Q: What does PBEsol+D3(BJ) give for AlS2 (#2)?
A: The theoretical smallest direct gap is 1.454 eV.

Task: estimate the PBEsol result for zinc metasilicate (#72) (remark: doubtful: a label or description may not fit the structure that was computed).
Answer: theoretical smallest direct gap 3.582 eV

Q: What does M06-SX give for MgZn3SeTe3 (#156)?
A: The theoretical smallest direct gap is 1.732 eV and the hole mass (harmonic mean over directions) is 0.304 m_e.

Task: estimate the DD-r2SCANH result for C18H4Cl4N4S4 (#2) (P = 1.5 GPa) (remark: doubtful: the k-mesh, or the interpolation on it, may be too coarse).
Answer: theoretical smallest direct gap 2.279 eV

Q: What does evGW0@PBEsol give for TlPbCl3 (Pnma) (on the lattice of TlPbBr3) (remark: doubtful: a control may not isolate what it is meant to, or may not be quite as described)?
A: The theoretical smallest direct gap is 4.716 eV.

Task: estimate the HSE06 result for ordered Al0.8Ga0.2As (#82).
Answer: theoretical smallest direct gap 2.567 eV

Task: estimate the HSE06 result for Bi4SSeTe4 (#160) (+2% [11-20] uniaxial strain).
Answer: theoretical smallest direct gap 0.442 eV

Task: estimate the rVV10 result for C25H23NO (#5).
Answer: theoretical smallest direct gap 1.952 eV

Q: What does HSE06 give for KTlO (C2/m) (+1.6% uniaxial strain along [100])?
A: The theoretical smallest direct gap is 2.563 eV.

Q: What does HSE06+D3 give for cadmium telluride (#166)?
A: The theoretical smallest direct gap is 1.302 eV, the shear modulus (Hill average) is 11.89 GPa, the Young's modulus (Hill average) is 29.98 GPa, the elastic constant C11 is 59.02 GPa, the elastic constant C12 is 23.74 GPa and the elastic constant C13 is 7.43 GPa.
Experiment gives CdTe (F-43m) a shear modulus of 14.2 GPa. Experiment gives CdTe (zincblende, F-43m) a band gap of 1.56 eV (300 K) and a Young's modulus of 37 GPa.

Q: What does GLLB-SC give for CuCd2GaS4 (#121) (uniaxially strained by -1.5% along [001], zero transverse strain)?
A: The theoretical smallest direct gap is 2.088 eV.

Task: estimate the SCAN0 result for CH4N2Te (#14).
Answer: theoretical smallest direct gap 5.091 eV

Task: estimate the HSE06 result for BeHgZn2Se4 (#160) (+2% [0001] uniaxial strain).
Answer: theoretical smallest direct gap 1.188 eV

Q: What does r2SCAN give for Ruddlesden-Popper Ba2ZrO4 (#139)?
A: The theoretical smallest direct gap is 3.751 eV.

Task: estimate the HSE06+D3 result for C14H18Au2Cl4N2 (#12).
Answer: theoretical smallest direct gap 2.737 eV

Q: What does HSE06 give for CaSe2 (#33)?
A: The theoretical smallest direct gap is 2.304 eV and the hole mass (harmonic mean over directions) is 0.482 m_e.

Q: What does GW (G₀W₀@HSE06) give for Rb2CaSe2O8 (#166) (keeping the Rb2PbSe2O8 lattice)?
A: The theoretical smallest direct gap is 7.565 eV.

Task: estimate the r2SCAN+D3(BJ) result for C4H2N4S4 (C2/c) (at 4.5 GPa).
Answer: theoretical smallest direct gap 3.176 eV

Q: What does HSE06+D3 give for nitrogen (#194) (P = 1 GPa)?
A: The theoretical smallest direct gap is 8.974 eV and the median energy of the optical transitions is 13.85 eV.
When N2 (Pa-3) is measured, the optical gap is 8.5 eV (film, 6 K, VUV absorption).

Task: estimate the TASK result for Cs2RbTl3I6 (#12) ((001) biaxial strain, ε∥ = -3.6%, ε⊥ = 0).
Answer: theoretical smallest direct gap 4.995 eV

Q: What does SCAN give for Ag2Al2S3Te (#5) (+1.6% [001] uniaxial strain)?
A: The theoretical smallest direct gap is 2.027 eV.

Task: estimate the PBEsol+D3 result for BeZnSn2As4 (#121).
Answer: theoretical smallest direct gap 0.316 eV

Q: What does HSEsol give for Mg3Ga2O6 (R3m) (on the lattice of Mg3In2O6)?
A: The theoretical smallest direct gap is 3.337 eV.

Task: estimate the rSCAN result for orthorhombic beryllium silicon nitride (#33) (under biaxial strain of -1.5% in the (001) plane).
Answer: theoretical smallest direct gap 5.870 eV

Task: estimate the PBE0 result for BaBe2ZnB2O6F2 (#147) (P = 2 GPa).
Answer: theoretical smallest direct gap 8.315 eV

Task: estimate the PBEsol result for B20 RuGe (#198) (-0.75% [001] uniaxial strain) (remark: doubtful: the gap is so narrow that the bands may be crossed or inverted).
Answer: theoretical smallest direct gap 0.241 eV
Experimentally, unstrained RuGe (B20 cubic, P213) has a band gap of 0.15 eV (ceramic, electrical resistivity).

Task: estimate the r2SCAN result for CaMg5As4 (#164) ((0001) biaxial strain, ε∥ = +2%, ε⊥ = 0).
Answer: theoretical smallest direct gap 1.619 eV

Task: estimate the HSE06 result for 4H-zinc sulfide (-2% [1-100] uniaxial strain).
Answer: theoretical smallest direct gap 3.291 eV
In experiments on unstrained ZnS (4H, P63mc), the band gap is 3.85 eV.

Q: What does HSE12 give for ordered InP0.2Sb0.8 (#82) (P = 3 GPa)?
A: The theoretical smallest direct gap is 1.002 eV.

Task: estimate the HSE06+D3(BJ) result for C10H6N2O2 (#2).
Answer: theoretical smallest direct gap 2.737 eV

Task: estimate the MGGAC result for C10H12As2O4 (#2).
Answer: theoretical smallest direct gap 4.451 eV

Q: What does HSE06 give for NaYbSe2 (#194) (remark: 4f levels left out)?
A: The theoretical smallest direct gap is 3.461 eV and the hole mass (harmonic mean over directions) is 0.433 m_e.